Simulation summary

Crystal & Symmetry & System & Theory & Remark & Result & measured \\
\hline
KNaTl2Br4 & P2/m & Pb substituting for Tl (site 1 of 2), 1 in 8 & r2SCAN meta-GGA & - & theoretical largest energy gap near the Fermi level 1.897 eV; theoretical highest occupied to lowest unoccupied eigenvalue gap 0.736 eV & - \\
In$_{3}$GaP$_{3}$As & Amm2 & Ti$_{Ga}$, 1 in 4 & DD-r²SCANH & doubtful & theoretical largest energy gap near the Fermi level 1.253 eV & - \\
alpha-Zn$_{3}$V$_{2}$O$_{8}$ & - & Cu$_{Zn}$ (site 1 of 2), 1 in 6 & PBE0 & - & theoretical largest energy gap near the Fermi level 4.358 eV; theoretical highest occupied to lowest unoccupied eigenvalue gap 4.358 eV; total magnetic moment per cell 1 μB; largest atomic spin magnetic moment 0.771 μB & undoped Zn3V2O8 (Cmce): band gap = 2.96 eV (powder, UV-vis absorption edge with integrating sphere) \\
alpha-MoO$_{3}$ & - & Zr$_{Mo}$, 12.5% Zr & optB86b-vdW & - & theoretical largest energy gap near the Fermi level 0.880 eV; theoretical highest occupied to lowest unoccupied eigenvalue gap 0.406 eV & undoped MoO3 (Pnma): optical gap = 3.05 eV \\
rutile TiO$_{2}$ & - & Ni$_{Ti}$, 1 in 16 & r2SCAN meta-GGA & - & theoretical largest energy gap near the Fermi level 0.892 eV; theoretical highest occupied to lowest unoccupied eigenvalue gap 0.855 eV & undoped TiO2 (rutile, P42/mnm): band gap = 3.0 eV \\
Mg$_{3}$VO$_{4}$ & Cmmm & Ta$_{V}$, 1 in 4 & RS-DDH & - & theoretical largest energy gap near the Fermi level 1.449 eV; theoretical highest occupied to lowest unoccupied eigenvalue gap 1.449 eV; total magnetic moment per cell 0.000 μB; largest atomic spin magnetic moment 2.352 μB & - \\
WSeTe & Pmmn & neutral Se-on-Te antisite, 24-atom cell & HSE06 hybrid DFT & - & theoretical largest energy gap near the Fermi level 1.306 eV; theoretical highest occupied to lowest unoccupied eigenvalue gap 1.306 eV & - \\
Tl$_{2}$InBiBr$_{6}$ & R3 & neutral H$_{i}$, 30-atom cell & HSE06 hybrid DFT & doubtful & theoretical largest energy gap near the Fermi level 0.880 eV & - \\
α-PbO & P4/nmm & Ru substituting for Pb, 1 in 16 & DFT (PBEsol) & doubtful: the moment doesn't fit the electron count, so bands are partly filled on this k-mesh & theoretical largest energy gap near the Fermi level 0.529 eV; theoretical highest occupied to lowest unoccupied eigenvalue gap 0.000 eV & undoped PbO (tetragonal, P4/nmm): band gap = 1.9 eV (indirect) \\
Gd$_{6}$MoO$_{12}$ & R$\bar{3}$ & N$_{O}$ (next to 4 Gd), 8.33% N & HSE06 hybrid DFT & doubtful & theoretical largest energy gap near the Fermi level 2.320 eV; theoretical highest occupied to lowest unoccupied eigenvalue gap 1.963 eV; total magnetic moment per cell 41 μB; largest atomic spin magnetic moment 6.840 μB & - \\
Cs2TeI4 & I4/mmm & - & RS-DDH & - & theoretical largest energy gap near the Fermi level 3.348 eV; theoretical highest occupied to lowest unoccupied eigenvalue gap 3.348 eV & - \\
Sn2WMo2S10 & P1 & - & HSE06 hybrid DFT & - & theoretical largest energy gap near the Fermi level 0.755 eV; theoretical highest occupied to lowest unoccupied eigenvalue gap 0.755 eV & - \\
Rb$_{2}$MnBr$_{4}$ & I4/mmm & S$_{Br}$ (next to 1 Mn), 1 in 16 & HSEsol & - & theoretical largest energy gap near the Fermi level 2.337 eV; theoretical highest occupied to lowest unoccupied eigenvalue gap 1.294 eV; total magnetic moment per cell 1 μB; largest atomic spin magnetic moment 4.513 μB & - \\
BaBr$_{2}$ & P31m & - & DFT (PBEsol) & - & theoretical largest energy gap near the Fermi level 3.672 eV; theoretical highest occupied to lowest unoccupied eigenvalue gap 3.672 eV & - \\
CaGa2As2 & P63/mmc & - & evGW0@r²SCAN & - & theoretical largest energy gap near the Fermi level 0.600 eV; theoretical highest occupied to lowest unoccupied eigenvalue gap 0.600 eV & - \\
SnZrCl$_{6}$ & R$\bar{3}$ & - & GW (G₀W₀@PBEsol) & - & theoretical largest energy gap near the Fermi level 3.620 eV; theoretical highest occupied to lowest unoccupied eigenvalue gap 3.620 eV & - \\